Simulation summary

Formula	Symmetry	System	experimental value	Theory	Remark	Maximum zone-center phonon frequency (no LO-TO splitting) [1/cm]
RuSi₂	Fm3̄m, cubic	cell parameters taken from CoSi₂	-	DFT-PBE	without LO-TO splitting	382
MoSSe	-	2D slab, +3% in-plane biaxial strain	-	DFT-r2SCAN	without LO-TO splitting	427
HfTiSO	P3m1, trigonal	-	-	DFT (LDA)	without LO-TO splitting	412
MgSiO₃ (magnesium metasilicate)	C2/m, monoclinic	ε_[010] = +1.5%, uniaxial	unstrained MgSiO3 (R-3): highest zone-centre phonon = 802 cm⁻¹ (powder, 293 K, Raman spectroscopy)	DFT-PBE	without LO-TO splitting	1002